- AgHgN in P-6m2: LDA E_f 0.58 eV per atom
- kesterite-type SnCu₂MgS₄, +1.5% uniaxial strain along [001]: PBE+D3(BJ) hole effective mass (harmonic mean over directions) 0.337 m0
- trigonal Al₂InN₃ in #156: HSE06@PBE calculated bandgap 2.30 eV
- hexagonal Zn₂Cs₂Cl₃Br₃ in #187, +2.4% biaxial strain in the (10-10) plane, other dimensions held: PBEsol+D3(BJ) calculated lowest direct bandgap 3.596 eV
- RuCo2NiSi8 in P2/m, -3.6% biaxial strain in the (100) plane, other dimensions held: PBE density of electronic states g(E) within roughly 0.4 eV on either side of the Fermi level 0.319 states/eV per atom, E_strain 45.76 meV per atom, mean in-plane stress σ_∥ (positive = tensile) -16.50 GPa
- trigonal PbSi₃C₂Ge₂ in #156: rev-vdW-DF2 density of electronic states g(E) within roughly 0.2 eV on either side of the Fermi level 0.173 states/eV per atom
- Pb2SeTe in Pm, +3% biaxial strain in the (010) plane: r2SCAN distance from selenium to the furthest atom in its first coordination sphere 3.572 Å, out-of-plane strain normal to (010) -1.915 %
- InBi in Pmmn: PET-OMAD-S (machine-learned potential) lowest q = 0 optical phonon frequency ν_opt (minus sign if imaginary) 18.93 1/cm
- ScInN2 in P3m1: GW (G₀W₀@PBE) calculated bandgap 2.16 eV
- trigonal Ge₂Y₂Te₅ in #164: LDA CBM effective mass 0.17 m0
- orthorhombic Nb₃TaO₈ in #47, +2% biaxial strain in the (010) plane, other dimensions held: PBE density of electronic states g(E) within roughly 0.4 eV on either side of the Fermi level 0.507 states/eV per atom, E_strain 16.41 meV per atom, mean in-plane stress σ_∥ (positive = tensile) 10.56 GPa
- rhombohedral InTlNP in #160: PET-MAD-S 1.6 (machine-learned potential) C44 25.53 GPa, Poisson's ratio (Voigt–Reuss–Hill average) 0.331, longitudinal sound velocity v_l (polycrystalline) 4.139 km/s, v_t (polycrystal) 2.082 km/s, elastic Debye temperature θ_D 251.4 K
- half-Heusler YPdSb in F-43m: SevenNet-l3i5+D3(BJ) (machine-learned potential) G_VRH 34.80 GPa, VRH-averaged elastic modulus E 92.75 GPa, C11 138.8 GPa, C12 69.00 GPa, C44 34.73 GPa, Poisson's ratio (Voigt–Reuss–Hill average) 0.333
- BiSb₃Se₃Te₃, 2D form: HSE06@PBE (remark: doubtful) IP 5.72 eV
- β-Sn₃N₄: PBE (remark: doubtful) G_VRH 34.44 GPa, VRH-averaged elastic modulus E 93.35 GPa, C11 142.3 GPa, C12 97.08 GPa, C13 63.96 GPa, C33 241.3 GPa [observed: Sn3N4 (γ, spinel, Fd-3m): shear modulus 64 GPa (nanoindentation)]
- trigonal HgCd₃S₄ in #156: PBEsol hole effective mass (harmonic mean over directions) 0.210 m0
- In2GaAlAs4 in Pm: PBEsol E_f -0.27 eV per atom
- hexagonal SiGe in #187, +2.4% biaxial strain in the (10-10) plane: CHGNet 0.3.0 (machine-learned potential) E_strain 5.845 meV per atom, mean in-plane stress σ_∥ (positive = tensile) 1.662 GPa
- rhombohedral NbWTiC₂ in #160, on the lattice of TiWMoC2: PBEsol density of electronic states g(E) within roughly 0.2 eV on either side of the Fermi level 0.371 states/eV per atom
- rhombohedral AlIn₃O₆ in #146: HSE06@PBE calculated bandgap 3.08 eV
- hexagonal InCuAgAu₃ in #187, at 2.5 GPa: WC calculated bandgap 0.00 eV
- rhombohedral Nb₂TaN₃ in #155, -3% biaxial strain in the (0001) plane: PET-MAD-S 1.6 (machine-learned potential) (remark: without LO-TO splitting) ω_max(Γ) 624 1/cm
- TaSi in Fm-3m: MS2 (remark: without LO-TO splitting) ω_max(Γ) 371 1/cm
- tetragonal Al₂Ga₂PAs₃ in #115, -1% biaxial strain in the (001) plane: r2SCAN unit-cell edge length a 3.939 Å, lattice constant c 11.32 Å, density 4.245 g/cm^3, mean nearest-neighbor separation 2.419 Å, minimum first-shell distance around Al 2.388 Å, distance from aluminum to the furthest atom in its first coordination sphere 2.438 Å
- WMoS3Se in P3m1, +1% biaxial strain in the (0001) plane: PBE+D3(BJ) (remark: doubtful) CBM effective mass 0.64 m0
- InCuO in Cmme: PBEsol (remark: doubtful) volume per atom 17.0 Å³/atom
- FeNiF4 in Cmmm: PBE unit-cell edge length a 6.667 Å, b 6.743 Å, lattice constant c 3.207 Å, density 4.389 g/cm^3, mean nearest-neighbor separation 2.010 Å
- rhombohedral AlIn₃P₄ in #160, -1% biaxial strain in the (0001) plane: PBEsol out-of-plane strain normal to (0001) 0.605 %
- GaAlO3 in Pmn21, +1% biaxial strain in the (001) plane: r2SCAN calculated lowest direct bandgap 3.086 eV [observed: GaAlO3 (alloy, R-3c): band gap 6.45 eV (film, XPS energy-loss onset)]
- monoclinic WO3 in P21/c, +2% uniaxial strain along [010]: PBEsol E_strain 0.980 meV per atom, σ (uniaxial, tension positive) 1.153 GPa
- orthorhombic Ga₂HgS₄ in #40, -1.2% biaxial strain in the (001) plane: PBE calculated bandgap 0.67 eV [observed: unstrained Ga2HgS4 (defect chalcopyrite, I-4): band gap 2.84 eV (298 K)]
- hexagonal NbSiC₂ in #186: PET-OMAD-S (machine-learned potential) (remark: without LO-TO splitting) ω_max(Γ) 726 1/cm